Computed values

tetragonal Ca2SeF2 (space group #139) was studied in r2SCAN+SOC, where its volume equals 17.5 Å^3/atom.
hexagonal Pb4Ta2O9 (space group #176) was studied in r2SCANh+SOC, where its theoretical lowest direct band-gap energy E_dir equals 3.494 eV.
Within DFT-PBEsol, monoclinic MoAs2 (space group #12) (C2/m before relaxation) is found to have a volume of 16.6 Å^3/atom. Experimentally, MoAs2 (C2) has a volume of 16.77 Å³/atom (diffraction).
monoclinic Al4PAsSb2 (space group #8) was studied in DFT (LDA), where its m_e* equals 0.14 m_e.
cubic TiIrBi (space group #216) was studied in SCAN, where its theoretical lowest direct band-gap energy E_dir equals 0.820 eV.
YRh2NiB (space group P4/mmm) (+2% uniaxial strain along [100]) was studied in DFT-PBEsol, where its wavenumber of the lowest-lying optical phonon at the Brillouin zone centre (negative if imaginary) equals 72.86 1/cm.
Within DFT-r2SCAN, CdHe2TiF6 (space group Fm-3m) is found to have a theoretical density of 3.429 g cm⁻³, an average nearest-neighbor distance of 2.110 Å, a length of lattice vector a of 8.177 Å and a mean bond length between the Cd site and its 6 nearest neighbours of 2.219 Å.
tetragonal ordered Hf0.5Ti0.5Au (space group #99) (under an applied pressure of 10 GPa) was studied in r2SCAN+SOC, where its volume equals 17.0 Å^3/atom.
Within MACE-MPA-0+D3(BJ) (machine-learned potential), LiAgO (space group F-43m) is found to have a wavenumber of the lowest-lying optical phonon at the Brillouin zone centre (negative if imaginary) of 144.2 1/cm.
Within DFT-PBEsol, NbOsBi (space group F-43m) is found to have a volume of 20.6 Å^3/atom.
Within DFT-r2SCAN, tetragonal CuAuSn (space group #107) is found to have a bulk resistivity at room temperature of 15.5 μΩ-cm.
tetragonal Ca4SSe2Te (space group #115) was studied in HSE06+BSE, where its refractive index at 589 nm including excitonic effects equals 2.466.